Computed values

Q: What does rev-vdW-DF2 give for an In_Sn center in SnWTe4 (#187) (on 1 of 4 sublattice sites)?
A: The lattice parameter a is 3.580 Å, the c-axis length is 15.10 Å, the average distance from the dopant site to its 6 nearest neighbors is 3.121 Å and the lattice volume change on a per-atom basis is -0.005 %.

Task: estimate the GGA-PBEsol result for an As_N center (next to 1 Ga and 3 In) in InGa2N3 (#186) (on 1 of 18 sublattice sites).
Answer: lattice parameter a 3.328 Å, c-axis length 16.50 Å, average distance from the dopant site to its 4 nearest neighbors 2.403 Å and lattice volume change on a per-atom basis 3.944 %

Q: What does PBE+D3(BJ) give for Cl substituting for Se (site 1 of 3) in TaMoSSe3 (P3m1) (under +1% of biaxial strain in the (0001) plane, 16.7% Cl)?
A: The lattice parameter a is 3.354 Å, the c-axis length is 12.46 Å, the average distance from the dopant site to its 3 nearest neighbors is 2.546 Å and the lattice volume change on a per-atom basis is 0.077 %.

Q: What does r²SCAN+D3(BJ) give for Bi5SbTe9 (#8)?
A: The lattice parameter a is 21.08 Å, the cell length b is 4.370 Å, the c-axis length is 14.55 Å, the density is 7.395 g/cm^3, the avg. NN distance rNN is 3.074 Å and the lattice parameter β (conventional cell) is 129.1 deg.

Q: What does GGA-PBE give for AuCrS2 (#166)?
A: The lattice parameter a is 3.552 Å, the c-axis length is 21.35 Å, the density is 6.684 g/cm^3, the avg. NN distance rNN is 2.334 Å and the shortest interatomic distance is 2.312 Å.
Measurements on it find a = 3.502, c = 21.531 Å (powder X-ray diffraction).

Task: estimate the GGA-PBE result for a Ge_Si center in PtPdSi (#216) (on 1 of 8 sublattice sites).
Answer: lattice parameter a 5.753 Å, average distance from the dopant site to its 8 nearest neighbors 2.536 Å and lattice volume change on a per-atom basis 0.973 %

Task: estimate the GGA-PBEsol result for a Bi_Ag center in Cr2AgTe4 (#141) (on 1 of 4 sublattice sites).
Answer: lattice parameter a 8.089 Å, c-axis length 11.41 Å, average distance from the dopant site to its 4 nearest neighbors 2.926 Å and lattice volume change on a per-atom basis 4.044 %

Task: estimate the GGA-PBEsol result for Ag3Zn3Ga2 (#38).
Answer: lattice parameter a 4.642 Å, cell length b 5.665 Å and c-axis length 9.478 Å